Calculations on ZrCo6Ge6 (P6/mmm, No. 191) (under biaxial strain of -1.5% in the (0001) plane) with LDA yield a cell volume per atom of 12.3 Å3/atom. Experiment gives unstrained ZrCo6Ge6 (P6/mmm) a volume of 13.32 Å³/atom (diffraction).
Calculations on tin monoxide (Pmn21, No. 31) (+2% [001] uniaxial strain, lateral dimensions fixed) with PBE+D3(BJ) yield a reciprocal of the direction-averaged inverse hole effective mass of 0.866 m_e.